Within DFT-r2SCAN, tetragonal TiCu4Al3 (P4/mmm) is found to have a volumetric mass density of 6.001 g cm⁻³, a nearest-neighbor distance averaged over all atoms of 2.554 angstrom, a lattice parameter a of 6.096 angstrom, a cell parameter along the c axis of 2.852 angstrom and an average Cu-site bond length (8 nearest neighbors) of 2.585 angstrom.
cubic Cu6AlGaPtO8 (F-43m) was studied in DFT-PBEsol, where its ΔHf equals -0.73 eV atom⁻¹.
trigonal W2PtCo2Si4 (P3m1) was studied in DFT-HSE06, where its ΔHf equals 0.00 eV atom⁻¹.
Within PET-OMat-S+D3(BJ) (machine-learned potential), cubic CSe2 (Pa-3) is found to have a mean atomic volume of 29.7 Å3/atom.
Ca2SnGeO6 (I4/m) was studied in DFT-PBEsol, where its strong-absorption onset (α = 10 μm⁻¹) equals 3.624 eV, its reflectivity at 589 nm equals 14.22 %, its refractive index n (λ = 589 nm) equals 2.211, its optical extinction coefficient at a wavelength of 589 nm equals 0.000, its refractive index n (λ = 193 nm) equals 2.613 and its optical extinction coefficient at a wavelength of 193 nm equals 0.733.
monoclinic C8H4N2 (P21/c) was studied in DFT-r2SCAN (remark: doubtful: it includes the strain energy of another functional's geometry), where its ΔHf equals 0.10 eV atom⁻¹.
tetragonal CO2 (P42/mnm) (external pressure of 0.5 GPa) was studied in sX-LDA (remark: doubtful), where its hole effective mass (harmonic mean over directions) equals 2.784 m0.
monoclinic Zr2Ta2C3 (C2/m) (external pressure of 4.5 GPa) was studied in vdW-DF-cx, where its D(E) averaged from about 0.2 eV below to about 0.2 eV above EF equals 0.287 states/eV per atom.
rhombohedral YSc2Al2N5 (R3m) was studied in LAK, where its hole effective mass (harmonic mean over directions) equals 0.460 m0.
Within HSE06+D3, trigonal Ga4Al4Te3SeS4 (P3m1) (uniaxial strain ε = -1.5% along [11-20]) is found to have a theoretical smallest valence-to-conduction band gap at the same k-point of 1.577 eV, an energy relative to the unstrained structure of 1.729 meV per atom and a uniaxial stress (tension positive) of -1.359 GPa.
Co3PtNi2 (I41/amd) (+2.4% biaxial strain in the (001) plane) was studied in DFT-PBEsol, where its lattice parameter a equals 3.671 angstrom, its cell parameter along the c axis equals 20.42 angstrom, its volumetric mass density equals 11.81 g cm⁻³, its nearest-neighbor distance averaged over all atoms equals 2.468 angstrom, its minimum distance from Pt to its nearest neighbors equals 2.536 angstrom and its largest Pt–ligand distance in the first coordination shell equals 2.596 angstrom.
Within DFT-HSE06, hexagonal diamond Si (P63/mmc) (under +2.25% shear between [0001] and [1-100]) is found to have a theoretical Eg of 0.93 eV. Experimentally, unstrained Si (4-layer polytype, P63/mmc) has a band gap of 1.2 eV (optical transmission).
rhombohedral BaVCl6 (R-3) was studied in GAM, where its ΔHf equals -1.52 eV atom⁻¹.
Within DFT-r2SCAN, Hf2Al (Cmcm) is found to have a mean atomic volume of 20.0 Å3/atom.
Within DFT-HSE06, tetragonal AgHBr2 (I4/mcm) is found to have a volumetric mass density of 5.235 g cm⁻³, a nearest-neighbor distance averaged over all atoms of 2.051 angstrom, a lattice parameter a of 6.997 angstrom, a cell parameter along the c axis of 6.963 angstrom and an average Ag-site bond length (8 nearest neighbors) of 3.124 angstrom.
rhombohedral K2InBiI6 (R3) was studied in MACE-MPA-0 (machine-learned potential), where its bulk modulus B equals 13 GPa.
orthorhombic Sn5Pb2Si3 (Imm2) was studied in DFT-PBEsol, where its mean atomic volume equals 30.8 Å3/atom.
CaFeIrGe2 (I-4m2) was studied in HISS, where its magnetic moment per atom equals 0.43 μ_B/atom.
Ge3Si3N8 (R3) was studied in PET-OMat-S (machine-learned potential), where its lowest ω_opt(Γ) (< 0 if imaginary) equals 168.9 cm⁻¹.
Within PBEsol+DMFT, tetragonal TiAlCo2 (P4/mmm) is found to have a largest persistent d-electron local moment in the paramagnet of 0.286 μ_B, a maximum instantaneous local moment of a d shell of 1.594 μ_B and a ratio of the quasiparticle effective mass to the band mass of 1.566.
W4Te3Se5 (Cm) was studied in r²SCAN+D3(BJ), where its theoretical Eg equals 1.01 eV.
TaNO (C2/m) (+1.6% biaxial strain in the (100) plane, other dimensions held) was studied in DFT-PBEsol, where its electron effective mass m* equals 1.27 m0.
monoclinic TlFeSe2 (C2/m) (uniaxial strain ε = -1% along [010]) was studied in DFT-HSE06 (remark: not the ground state; doubtful), where its energy relative to the unstrained structure equals 0.644 meV per atom and its uniaxial stress (tension positive) equals -0.766 GPa.
Within rVV10, hexagonal VPd3 (P63/mmc) (+0.75% (0001) biaxial strain) is found to have a D(E) averaged from about 0.2 eV below to about 0.2 eV above EF of 0.837 states/eV per atom, a spin polarization near the Fermi level of 66.95 %, a maximum local spin moment of 1.087 μ_B, a magnetocrystalline anisotropy energy (positive for an easy axis) of -0.092 meV per atom, an E_MCA/V (easy axis positive) of -0.967 MJ/m³ and an orbital magnetic moment of the most magnetic element of 0.002 μ_B.